[PBE] CsI (cesium iodide) in No. 225, (110) face, 8.3 Å film: ionisation energy = 4.96 eV; vs measured: CsI (Pm-3m): ionisation energy = 6.45 eV (photoelectric threshold)
[LDA] PbBr2 (lead bromide) in No. 156, two-dimensional structure, 2 layers: ionisation energy = 7.24 eV
[HSE06@PBE] hexagonal zinc sulfide, (10-10) face, 9.8 Å film: ionisation energy = 6.80 eV; vs measured: ZnS (phase not stated): ionisation energy = 7.5 eV
[HSEsol] CdNiCl4 in No. 12, two-dimensional structure, 2 layers: ionisation energy = 8.59 eV
[PBE] InAlPSb in No. 160, (11-20) face, 6.3 Å film: ionisation energy = 4.92 eV
[HSEsol] ZnSnSb2 (zinc tin antimonide) in No. 122, (110) face, 4.4 Å film: ionisation energy = 5.25 eV
[LDA] ordered Sc0.5Al0.5N, (110)-oriented film, about 8 Å thick ({100} on the underlying cubic axes): ionisation energy = 3.83 eV
[LDA] BiSbTe3 in No. 166, two-dimensional structure, 2 layers: ionisation energy = 5.02 eV
[PBE] baddeleyite-type titanium dioxide in No. 14, (001) face, 10.0 Å film: ionisation energy = 7.62 eV; vs measured: TiO2 (P42/mnm): ionisation energy = 7.57 eV (single crystal, (001) face, UPS work function plus XPS valence-band edge)
[PBEsol] Ge4H, two-dimensional structure, with Cl for the outermost H: ionisation energy = 5.81 eV
[HSEsol] Sb2S3 (antimony trisulfide), two-dimensional structure, under -0.5% of biaxial strain in its plane: ionisation energy = 6.06 eV
[PW91] CdHgSeTe in R3m, (11-20) surface, 6.8 Å film: ionisation energy = 5.18 eV